| Compound | Space group | Case | Functional | Result | experiment |
|---|---|---|---|---|---|
| GeSi2N4 | P21/m | (010) surface, 4.5 Å film | HSE06@PBE | calculated lowest direct bandgap 1.884 eV | - |
| rhombohedral TiNbCN | R3m | - | DFT-PBEsol | density of electronic states g(E) within roughly 0.2 eV on either side of the Fermi level 0.349 states/eV per atom | - |
| 6H-ZnS(10-10) surface | P63mc | film 10.9 angstroms in thickness | DFT-PBEsol | E_vac − E_VBM 5.1 eV | ZnS (phase not stated): ionisation energy 7.5 eV (photothreshold) |
| monoclinic Al3GaN2P2 | Pm | - | HSEsol | calculated band gap 0.5 eV | - |
| hexagonal RbPb2AsBr2 | P-6m2 | - | DFT-PBEsol | heat of formation -0.8 eV/atom | - |
| hexagonal diamond Si(0001) surface | - | H-passivated thin film, t = 9.5 Å | DFT-PBEsol | EA 3.6 eV | - |
| trigonal Cu3Bi2 | P-3m1 | nanosheet, 1 ML | PBE+D3(BJ) | energy of cleavage 0.8 J m⁻² | - |
| monoclinic ordered Mg0.4Cd0.6Te | Cm | neutral native magnesium interstitial, 30 atoms per supercell | DFT-r2SCAN | largest host-atom relaxation distance 2.115 Å | - |
| hexagonal Al3V3N8 | P-6 | carbon replacing nitrogen (next to 3 V), C doping level: 12.5% | DFT-r2SCAN | spin polarization near the Fermi level 9.94 % | - |
| GaAlB2N4 | P3m1 | (11-20) surface, 5.8 Å film | DFT-PBE | calculated lowest direct bandgap 2.018 eV | - |
| hexagonal Li18SbAs5 | P-62m | - | AM05 | heat of formation -0.7 eV/atom | - |
| GeSiC2 | P63mc | neutral O interstitial, 32-atom cell | HSE06@PBE | calculated largest Eg near the Fermi energy 2.699 eV; calculated highest occupied to lowest unoccupied eigenvalue gap 2.699 eV | - |
| monoclinic ordered Mg0.2Zn0.8Se | Cm | - | DFT (LDA) | conduction-band effective mass 0.10 m₀ | - |
| ThCr2Si2-type SrCo2P2(101) surface | - | film 7.1 angstroms in thickness | DFT-PBEsol | density of electronic states g(E) within roughly 0.2 eV on either side of the Fermi level 0.515 states/eV per atom | - |
| Cs2PbSnI3Cl3 | Pmmm | - | DFT-PBEsol | harmonic mean of the directional hole effective masses 0.124 m₀ | - |
| 4H-SnS2 | P63mc | sheet, 1 layer | DFT (LDA) | calculated band gap 1.4 eV | bulk SnS2 (4-layer polytype, P63mc): band gap 2.22 eV (optical absorption) |